Simulation summary

AgPdAu$_2$Sn$_{16}$ (space group No. 3) by DFT-PBEsol → atomic volume 24.6 Å^3/atom
SrCu$_2$Se$_2$ (space group No. 164) by DFT-HSE06 → atomic volume 21.4 Å^3/atom
Mo$_5$B$_2$As (space group No. 140) by PET-OMat-S (machine-learned potential) → atomic volume 12.9 Å^3/atom
Ca$_2$Ni (space group No. 63) by DFT-PBEsol → atomic volume 27.0 Å^3/atom
Ti$_3$PdPt$_2$In$_3$ (space group No. 174) by MACE-MPA-0 (machine-learned potential) → atomic volume 18.0 Å^3/atom
In2S3 (space group Imm2) by DFT-HSE06 → atomic volume 27.3 Å^3/atom [experimental value: In2S3 (R-3c): volume = 21.83 Å³/atom (diffraction)]
RuCoNi$_3$Ag$_3$ (space group No. 1) by PET-OMat-S (machine-learned potential) → atomic volume 13.8 Å^3/atom
AuSn2Sb (space group R-3m) by DFT-r2SCAN → atomic volume 25.8 Å^3/atom
Pt$_5$Ag$_6$ (space group No. 12) by DFT-r2SCAN → atomic volume 16.2 Å^3/atom
Zr$_2$Nb$_2$CN$_3$ (space group No. 160) by DFT-PBEsol → atomic volume 11.3 Å^3/atom
BaPdO$_3$ (space group No. 12) by DFT-PBEsol → atomic volume 14.6 Å^3/atom
Hf$_2$CoN$_2$ (space group No. 139) by PET-OMat-S (machine-learned potential) → atomic volume 11.7 Å^3/atom
Mo$_2$Ir$_5$Pt (space group No. 38) by OFR2 → atomic volume 14.4 Å^3/atom
K$_4$ThO$_4$ (space group No. 12) by DFT-PBEsol → atomic volume 20.6 Å^3/atom
Nb6Ru7 (space group R-3m) by DFT-PBEsol → atomic volume 15.6 Å^3/atom
Hf4Fe (space group I4/m) by PET-OMat-S (machine-learned potential) → atomic volume 19.6 Å^3/atom